Formula, Symmetry, System, Method, Remark, Result, measured
trigonal Hg1 Mg5 S4 Se2, P3m1, "biaxially strained by -4.5% in the (112̄0) plane, cell otherwise fixed", DFT-PBEsol, -, hole eff. mass (directional harmonic avg.) 0.581 m₀; median of the optical transition energies 6.246 eV; total energy per atom referenced to zero strain 38.65 meV/atom; direction-averaged in-plane stress σ_ip (positive for tension) -5.858 GPa, -
YRh2AlGe, P4/nmm, -, SevenNet-0 (machine-learned potential), without LO-TO splitting, ω_max(Γ) 305 1/cm, -
zircon-type ScVO₄, I4₁/amd, -3.6% strain applied along the [001] axis, DFT-HSE06, -, cell parameter a 6.867 Å; unit-cell edge length c 5.889 Å; density ρ 3.825 g/cc; average nearest-neighbor distance ⟨d_NN⟩ 1.765 Å; minimum first-shell distance around Sc 2.162 Å; longest Sc bond length in the first coordination shell 2.295 Å, "unstrained ScVO4 (I41/amd): a = 6.78, c = 6.12 Å (diffraction), density = 3600 kg/m³"
rhombohedral Cu2 Mn1 Pt2, R3̄m, lattice parameters set to Pt₂Cu₂Al values, r2SCAN+rVV10, -, net magnetization 0.80 μ_B/atom, -
tetragonal Au1 H3 K1, I4/mmm, -, DFT-r2SCAN, -, elastic Debye temperature θ_D 208.3 K, -
zinc-blende MgS, -, -, DFT-r2SCAN, -, ΔE relative to P3m1 2.29 meV/atom, -
rhombohedral Al2 Cd3 Se6, R3, -, DFT-HSE06, -, density ρ 4.675 g/cc; average nearest-neighbor distance ⟨d_NN⟩ 2.464 Å; cell parameter a 7.290 Å; unit-cell edge length c 20.03 Å; mean distance d_avg of the 4 nearest atoms from the Cd site 2.648 Å, -
orthorhombic Ag1 Cu1 Ge1 Hg1 Se4, Ama2, -1.2% strain applied along the [100] axis, DFT-HSE06, -, theoretical E_g 0.00 eV, -
orthorhombic Ir2 Ni1 Pt1, Cmcm, -, DFT-r2SCAN, "doubtful: the average over energy may be far from the value at the Fermi level itself, and can even change the other way", density of states within about 0.2 eV of the Fermi energy 1.258 states/eV per atom, -
monoclinic Pt2 Se3 Te3 V1, Cm, -, MS1, -, net magnetization 0.20 μ_B/atom, -
monoclinic Cd1 Cu2 S4 Sn1, C2, -, DFT-PBEsol, -, atomic volume 20.7 Å^3/atom, -
orthorhombic Cr1 Ru1 Sb2, Pmc2₁, AFM ↑↑↓↓, WC, -, theoretical E_g 0.00 eV, -
trilayer nickelate La₄Ni₃O₈, -, pressure: 6 GPa, DFT-r2SCAN, -, density of states within about 0.4 eV of the Fermi energy 0.210 states/eV per atom, -
tetragonal Mn1 Na2 O4 Rb1, I4̄, -, rMS-RPBEl, -, net magnetization 0.25 μ_B/atom, -
tetragonal Al1 Lu1 Se4 Zn1, I4̄, -, DFT-PBEsol, -, lowest zone-center optical phonon frequency (negative if imaginary) 59.62 1/cm, -
hexagonal Fe2 N6 Y1, P6/mmm, -, SCAN+rVV10, -, atomic volume 9.5 Å^3/atom, -
triclinic Ag2 Br2 Cd1 I2, P1, -, DFT-PBEsol, -, ΔH_f -0.58 eV per atom, -
rhombohedral Br1 F6 Na1, R3̄m, -, PET-MAD-S 1.6 (machine-learned potential), -, atomic volume 13.4 Å^3/atom, -
CdZn2SeTe2, P3m1, +0.75% uniaxial strain along [11-20], DFT-HSE06, -, "theoretical smallest direct gap 1.007 eV; total energy per atom referenced to zero strain -0.210 meV/atom; uniaxial stress (+ tensile, − compressive) 0.406 GPa", -
tetragonal Al2 Fe1 Ir2 Mn1 Sc2, P4̄m2, -, DFT-PBEsol, -, shear modulus (VRH average) 84.32 GPa; aggregate Young's modulus Y (VRH) 214.6 GPa; elastic tensor component C11 283.7 GPa; elastic tensor component C12 87.03 GPa; elastic tensor component C13 114.7 GPa; elastic tensor component C33 220.0 GPa, -
cubic Co1 Lu1, Pm3̄m, -, DFT (LDA), doubtful: it includes the strain energy of another functional's geometry, ΔH_f -0.21 eV per atom, -
hexagonal Cu5 Mg1, P6̄2m, -, SCAN, -, density of states within about 0.2 eV of the Fermi energy 0.286 states/eV per atom, -
monoclinic Al2 Cl2 S1 Se1, Pm, +2.4% strain applied along the [010] axis, DFT (LDA), -, electron effective mass 0.39 m₀, -
tetragonal Mn2 N1, P4₂/mnm, -, DFT-r2SCAN, -, ΔH_f -0.34 eV per atom, -
trigonal Bi1 Cd1 Sb1 Zn2, P3̄m1, under biaxial strain of -0.5% in the (0001) plane, DFT-HSE06, -, theoretical E_g 0.00 eV, -
RhCoNi2Pt2, P1, on the lattice of RhCoNi2Ag2, HISS, -, theoretical E_g 0.00 eV, -
Mg2Pb2P3As, C2, -, DFT-PBEsol, -, ΔH_f -0.08 eV per atom, -
rhombohedral Co, R3̄m, -, PET-OMat-S (machine-learned potential), -, shear modulus (VRH average) 94.28 GPa; aggregate Young's modulus Y (VRH) 236.5 GPa; elastic tensor component C11 296.7 GPa; elastic tensor component C12 108.8 GPa; elastic tensor component C13 73.47 GPa; elastic tensor component C33 340.1 GPa, Co (P63/mmc): shear modulus = 75 GPa; Co (α): Young's modulus = 210 GPa (298 K)
orthorhombic H1 Na1 S1, Pmc2₁, -, DFT-PBEsol, without LO-TO splitting, ω_max(Γ) 2571 1/cm, -
triclinic Ba8 Ge1 P8 Sn3, P1, -, HSEsol, -, theoretical smallest direct gap 0.894 eV, -
tetragonal Au2 Ti1, I4/mmm, -, DFT-PBEsol, -, net magnetization 0.10 μ_B/atom, -
rhombohedral Mo2 N5 Ti1 Zr2, R3m, -, MACE-MPA-0 (machine-learned potential), without LO-TO splitting, ω_max(Γ) 471 1/cm, -